Computed values

## AgCu3Ga3 in I4mm
r²SCAN results
E_form: 0.01 eV atom⁻¹

## monoclinic CaFeIrGe2 in No. 5
HSE06 results
average DOS within approximately ±0.4 eV of the Fermi level: 0.258 states/eV per atom
spin polarization P close to the Fermi level: 11.43 %
largest local spin magnetic moment μ_spin: 3.131 μB

## orthorhombic BaAu in No. 62, +1.5% uniaxial strain along [010]
HSE06 results
average DOS within approximately ±0.2 eV of the Fermi level: 0.465 states/eV per atom

## trigonal Ca3Sc3Ge2TaO14 in No. 150, on the lattice of Ca3Sc3Si2TaO14
PBEsol results
orientationally averaged effective hole mass (harmonic average): 1.919 m₀

## tetragonal Hg4S2SeTe in No. 121
PET-MAD-S 1.6 (machine-learned potential) results
volume per atom: 29.2 Å³ per atom

## trigonal Hf6AlGaN in No. 156
PET-OMat-S (machine-learned potential) results
bulk elastic modulus: 127 GPa

## rhombohedral Fe6Si in No. 166, at 5 GPa
LDA results
total magnetic moment per atom: 1.62 μ_B/atom

## cubic BeZn3Se4 in No. 215, -3% uniaxial strain along [001]
MS-B86bl results
volume per atom: 21.4 Å³ per atom

## rhombohedral Y4Pd2ZnGa in No. 166
PBEsol results
second-order elastic constant C33: 132.4 GPa
second-order elastic constant C44: 28.55 GPa
Poisson's ratio (Hill): 0.336
longitudinal wave speed cL in a polycrystal: 4.304 km s⁻¹
S-wave velocity of the polycrystalline material: 2.142 km s⁻¹
θD^el: 257.6 K

## tetragonal DyRu2Si2 in No. 139
MS-PBEl results
average DOS within approximately ±0.2 eV of the Fermi level: 1.342 states/eV per atom
spin polarization P close to the Fermi level: -61.39 %
largest local spin magnetic moment μ_spin: 4.564 μB
experimental value: ordered moment 10 μB (for Dy, 1.6 K, neutron diffraction)

## V11Fe in Immm
PBEsol results
volume per atom: 12.6 Å³ per atom

## monoclinic SnZrSSe3 in No. 11
HSE06+D3 results
volume per atom: 25.7 Å³ per atom